| formula | space group | system | functional | remark | result | measured |
|---|---|---|---|---|---|---|
| Hf3Pd4Si4 | Immm | - | DFT (PBEsol) | - | E_f -0.91 eV/atom | - |
| Pb4H6Cl10Si4 | P-1 | at 3 GPa | rVV10 | - | average volume per atom 20.8 Å³/atom | - |
| MgIr2CoC | P4/mmm | - | MS2 | - | D(E) averaged from about 0.2 eV below to about 0.2 eV above EF 0.308 states/eV per atom; near-EF spin polarization -48.45 %; maximum spin magnetic moment on a single atom 1.573 μ_B | - |
| InAl3Sb3As | P3m1 | (11-20) biaxial strain, ε = -1% | HSE06 hybrid DFT | - | theoretical direct band gap 0.336 eV; strain energy per atom 2.119 meV/atom; mean biaxial stress (tension positive) -1.187 GPa | - |
| HfVO4 | P4/nmm | - | HLE17 | - | net spin moment 0.17 μ_B/atom | - |
| N | P6_3/mmc | (0001) biaxial strain, ε = -2% | GLLB-SC | doubtful | mh* (harmonic average over directions) 3.485 m₀ | - |
| Li3In2 | R-3m | (0001) biaxial strain, ε = -1% | PET-OMat-S (machine-learned potential) | - | average volume per atom 18.7 Å³/atom | unstrained Li3In2 (R-3m): volume 19.18 Å³/atom (diffraction) |
| Cd6S5Te | R3 | at 4.5 GPa | HSE06 hybrid DFT | - | average volume per atom 25.1 Å³/atom | - |
| Nb4Ni3PtSi8 | I-42m | - | N12 | - | D(E) averaged from about 0.4 eV below to about 0.4 eV above EF 0.557 states/eV per atom | - |
| RbCuCoTe2 | I-4m2 | - | DFT-LDA | doubtful: it includes the strain energy of another functional's geometry | E_f -0.15 eV/atom | - |
| Sr5LaN4 | C2/m | -0.5% biaxial strain in the (100) plane | r2SCAN meta-GGA | - | theoretical band gap Eg 0.00 eV | - |
| SrPd5Ga2 | Immm | +2.4% biaxial strain in the (100) plane | r2SCAN+D3(BJ) | - | D(E) averaged from about 0.2 eV below to about 0.2 eV above EF 0.302 states/eV per atom | - |
| Ca2LaBiO6 | R-3 | - | r2SCAN meta-GGA | - | average volume per atom 15.5 Å³/atom | - |
| La4Au3Li | Pmm2 | on the lattice of La4Au3Zn | SevenNet-0 (machine-learned potential) | - | bulk elastic modulus 53 GPa | - |
| Li | Fm-3m | - | DFT (PBEsol) | - | D(E) averaged from about 0.2 eV below to about 0.2 eV above EF 0.498 states/eV per atom; average electron speed at the Fermi level 7.922 10⁵ m/s; Hill-averaged shear modulus GH 5.72 GPa; Young's modulus E in the Hill approximation 15.09 GPa; E − E_bcc -3.49 meV/atom; Poisson's ratio (Voigt–Reuss–Hill average) 0.320 | Li (Im-3m): shear modulus 4.24 GPa, Young's modulus 11.47 GPa; Li (bcc, Im-3m): Poisson's ratio 0.36 |
| GaAl5P4As2 | Cm | - | GW (G₀W₀@PBE) | - | theoretical direct band gap 2.389 eV | - |
| MnSe | P63mc | - | HSE06 hybrid DFT | not the ground state | theoretical band gap Eg 1.73 eV | MnSe (P63mc): band gap 3.5 eV (nanostructure, optical gap) |
| Cr2MoVN4 | P-6m2 | (0001) biaxial strain, ε = -2.25% | r2SCAN meta-GGA | - | a-axis length 2.701 angstrom; cell parameter along the c axis 10.62 angstrom; ρ 7.594 g/cm³; mean distance to the closest neighbouring atom 2.036 angstrom; shortest Mo–neighbor distance in the first coordination shell 2.110 angstrom; maximum first-shell Mo–neighbour separation r_max 2.110 angstrom | - |
| ZnSiO3 | Ibam | ε_[001] = -2%, uniaxial | r2SCAN meta-GGA | without LO-TO splitting | ω_max(Γ) 1160 1/cm | - |
| Sc4Fe3Pd | Cmmm | - | PET-OMat-S (machine-learned potential) | doubtful: it relaxed to a cell whose proportions differ from the given one's by over 8% | bulk elastic modulus 96 GPa | - |
| Cd2Hg2S3Se | Pm | -2.25% biaxial strain in the (010) plane, other dimensions held | PBEsol0 | - | theoretical band gap Eg 1.58 eV | - |
| Rh3Cu7 | Cm | - | vdW-DF-C09 | - | theoretical band gap Eg 0.00 eV | - |
| Ru3Ga | Pm-3m | same cell size and shape as Fe3Ga | r2SCAN meta-GGA | - | bulk elastic modulus 471 GPa | - |
| C8H32B6CrO2 | P2_1/c | at 6 GPa | r2SCAN meta-GGA | not the ground state; doubtful: the run may have ended in a false, metastable or unconverged electronic or spin state | me* 9.06 m₀ | - |
| TaCo5Al4 | P4/mmm | - | DFT (PBEsol) | - | D(E) averaged from about 0.2 eV below to about 0.2 eV above EF 0.414 states/eV per atom | - |
| rhombohedral Lu6MoO12 | - | - | DFT (PBEsol) | doubtful | me* 2.48 m₀ | - |
| GaYN2 | P-3m1 | - | DFT-LDA | - | mh* (harmonic average over directions) 0.778 m₀ | - |
| Cs3VTe4 | I-43m | - | r2SCAN+D3(BJ)-ATM | - | theoretical band gap Eg 1.12 eV | - |
| Mg3Hg2Se5 | I-4m2 | - | HSEsol | - | theoretical direct band gap 1.324 eV | - |
| C16H6S6 | C2/c | - | HSE06+D3(BJ) | - | theoretical direct band gap 2.426 eV; mh* (harmonic average over directions) 1.292 m₀ | - |
| SrGa2As2 | P63/mmc | - | HSE06 hybrid DFT | - | theoretical direct band gap 0.369 eV | - |
| Zn3Be2S4Se | I-4m2 | - | r2SCAN-L | - | theoretical band gap Eg 3.07 eV | - |